Calculated properties

According to DFT (r2SCAN), Pt2ZnGa2 (space group #164) has a unit-cell edge length a of 4.223 Å, a length of lattice vector c of 5.228 Å, a density of 12.23 g cm⁻³ and an average nearest-neighbour interatomic distance of 2.518 Å.

According to MACE-MPA-0 (machine-learned potential), TiRhCu2 (space group #129) (remark: without LO-TO splitting) has an ω_max(Γ) of 263 cm^-1.

According to HSE12s, TaGe2 (space group #180) has a volume per atom of 15.9 Å³/atom. Experimentally, it has a volume of 15.79 Å³/atom (diffraction).

According to DFT (r2SCAN), La2CN2O2 (space group P-3m1) (remark: without LO-TO splitting) has an ω_max(Γ) of 2096 cm^-1.

At the vdW-DF-C09 level, I2Br (space group #5) (under uniaxial strain of +1% in the [010] direction) (remark: without LO-TO splitting) shows an ω_max(Γ) of 171 cm^-1.

At the DFT (PBEsol) level, ZrPtGa (space group #194) (uniaxial ε_[11-20] = +1.5%, ε⊥ = 0) (remark: without LO-TO splitting) shows an ω_max(Γ) of 256 cm^-1.

At the DFT (r2SCAN) level, B2NP (space group #115) ((110) biaxial strain, ε = -1.5%) shows an elastic strain energy of 7.367 meV per atom and an average in-plane stress (tensile positive) of -9.011 GPa.

At the DFT (r2SCAN) level, BaCuPF (space group #129) (at the lattice parameters of BaMnPF) shows a DOS within ~0.2 eV of EF of 0.375 states/eV per atom.

At the DFT (PBEsol) level, In3Al2N4As (space group #160) ((10-10) biaxial strain, ε = -3%) shows a DOS within ~0.2 eV of EF of 0.058 states/eV per atom, an elastic strain energy of 19.35 meV per atom and an average in-plane stress (tensile positive) of -6.383 GPa.

According to DFT (PBEsol), B5N2P2Sb (space group #160) has a volume per atom of 10.3 Å³/atom.

According to PET-OMat-S (machine-learned potential), Ba4Tl3InAs4 (space group #8) has a GH of 16.89 GPa, a Young's modulus (Voigt–Reuss–Hill average) of 42.53 GPa, a Poisson's ratio (Hill) of 0.259, a longitudinal acoustic velocity (polycrystalline average) of 2.888 km s⁻¹, a transverse wave speed cT in a polycrystalline solid of 1.646 km s⁻¹ and a θD from the mean sound velocity of 166.5 K.

At the DFT (PBEsol) level, Pt3Sn (space group #194) shows a volume per atom of 16.1 Å³/atom. Experiment gives Pt3Sn (Pm-3m) a volume of 16.00 Å³/atom (diffraction).

According to hybrid DFT (HSE06), Ba2CaV2O8 (space group #166) has a volume per atom of 15.1 Å³/atom.

At the DFT (r2SCAN) level, Ga4In2PSb5 (space group #156) shows a density of 5.396 g cm⁻³, an average nearest-neighbour interatomic distance of 2.628 Å, a unit-cell edge length a of 4.362 Å, a length of lattice vector c of 21.45 Å and an average of the 4 shortest interatomic distances from the In site of 2.770 Å.

At the GW (G0W0@r2SCAN) level, GaAl4P2As3 (space group #44) shows a calculated lowest direct band-gap energy E_dir of 2.270 eV.

At the DFT (PBEsol) level, La3CoSn (space group #221) ((111) biaxial strain, ε∥ = +1.6%, ε⊥ = 0) (remark: without LO-TO splitting) shows an ω_max(Γ) of 125 cm^-1.

According to hybrid DFT (HSE06), HfTaWMo (space group #47) (at the lattice parameters of TiTaWMo) has a lowest zone-centre optic mode frequency (negative when imaginary) of 128.4 cm^-1.

According to HSEsol, Zn3Cd2In2S8 (space group #22) ((001) biaxial strain, ε = -2.4%) has a volume per atom of 22.1 Å³/atom.

At the rVV10 level, Ba2Au2CoO2Se2 (space group #139) (at the lattice parameters of Ba2Ag2CoO2Se2) shows a magnetic moment of 0.25 μ_B/atom.

According to hybrid DFT (HSE06), Ag2Zr2Zn (space group #139) has a DOS within ~0.2 eV of EF of 0.622 states/eV per atom.

At the DFT (r2SCAN) level, BaSeO3 (space group #11) shows a calculated band gap of 4.36 eV.

At the DFT (r2SCAN) level, NbWS2Te2 (space group #156) shows a calculated band gap of 0.00 eV.

According to DFT (r2SCAN), MnPtF6 (space group #148) (under uniaxial strain of +2% in the [11-20] direction) has a volume per atom of 13.5 Å³/atom. In experiments on unstrained MnPtF6 (R-3), the volume is 13.30 Å³/atom (diffraction).

According to HSE06@PBE, half-Heusler LiZnN (under uniaxial strain of -0.5% in the [111] direction) has a calculated band gap of 1.93 eV. As measured, unstrained LiZnN (F-43m) has a band gap of 1.98 eV (photoacoustic spectroscopy).

According to r2SCAN+D4, BiSbSeTe2 (space group #12) has a calculated band gap of 0.36 eV.

According to r2SCAN+D3(BJ)-ATM, KNaSb2O4 (space group C2) has an orientationally averaged effective hole mass (harmonic average) of 1.513 m0.

According to N12, HfNbSn (space group #139) has a compression modulus of 143 GPa.

According to DFT (PBEsol), ScGaAl2N4 (space group Cm) has a me* of 0.29 m0.

According to PET-OMat-S (machine-learned potential), LiPbNO (space group #160) has a compression modulus of 64 GPa.

According to Tersoff (force field), ordered Si0.5Ge0.5 (space group #166) ((0001) biaxial strain, ε = -0.75%) has an elastic strain energy of 1.513 meV per atom and an average in-plane stress (tensile positive) of -1.535 GPa.

At the DFT (r2SCAN) level, Pt4Pd4MgCd (space group C2/m) shows a mean separation ⟨d⟩ between magnesium and its 12 closest neighbors of 2.803 Å and a mean separation ⟨d⟩ between cadmium and its 12 closest neighbors of 2.805 Å.

At the DFT (r2SCAN) level, Sc4AsSe3 (space group #65) ((001) biaxial strain, ε = +2%) shows a volume per atom of 21.0 Å³/atom.